How well do first-principles methods describe Cs2Cd3Te4 (Ibam)?

Volume. Calculations give 37.77 Å³/atom with PBE+D3, 38.52 Å³/atom with MS2, 39.12 Å³/atom with rVV10, 39.69 Å³/atom with hybrid DFT (HSE06), 37.31 Å³/atom with DFT (PBEsol), 36.16 Å³/atom with HSE06+D3, 40.67 Å³/atom with DFT (PBE), 35.33 Å³/atom with DFT-LDA, 38.17 Å³/atom with r²SCAN+D3, 37.89 Å³/atom with optB86b-vdW, 38.81 Å³/atom with revTPSS, 39.45 Å³/atom with DFT (r2SCAN), 37.93 Å³/atom with r²SCAN+rVV10 and 39.77 Å³/atom with PBE0. Experiment gives 37.08 Å³/atom (diffraction).

Band gap. Calculations give 3.12 eV with PBE0, on the r²SCAN+rVV10 structure, 2.89 eV with TASK, on the r²SCAN+rVV10 structure, 3.06 eV with PBE0, 2.18 eV with DFT (r2SCAN), 2.49 eV with hybrid DFT (HSE06), 1.57 eV with DFT (PBE), 2.17 eV with r²SCAN+rVV10, 2.76 eV with G₀W₀@r²SCAN, plus r²SCAN's shift by spin-orbit coupling, on the r²SCAN+rVV10 structure, 1.57 eV with optB86b-vdW, 1.65 eV with revPBE, 1.57 eV with DFT (PBEsol), 1.49 eV with vdW-DF3-opt2, 1.95 eV with r²SCAN+rVV10, corrected for spin-orbit coupling and 3.42 eV with r²SCAN0. Measurements give 2.45 eV (direct).